Calculated properties

We ran DFT (LDA) on HgGa4P4Te in R3m and found that its density of states within about 0.2 eV of the Fermi level is 0.080 states/eV per atom.
We ran DFT (r2SCAN) on tetragonal BeCdSe₂ (beryllium cadmium selenide) in P4̄m2 and found that its formation energy is -0.77 eV per atom.
When rhombohedral VMo₂CrO₆ (vanadium molybdenum chromium oxide) in R3 is calculated with vdW-DF-cx (remark: doubtful: it includes the strain energy of another functional's geometry), the formation energy is -2.00 eV per atom.
Measurements on TlCuS (P4/nmm) find a = 3.922, c = 8.123 Å (X-ray diffraction). When tetragonal TlCuS (thallium copper sulfide) in P4/nmm is calculated with r2SCAN+rVV10, the lattice constant a is 3.855 Å, the lattice constant c is 8.261 Å, the density is 8.116 g/cm³, the mean distance to the nearest neighbour is 2.616 Å and the mean distance from Cu to its 4 nearest neighbours is 2.388 Å.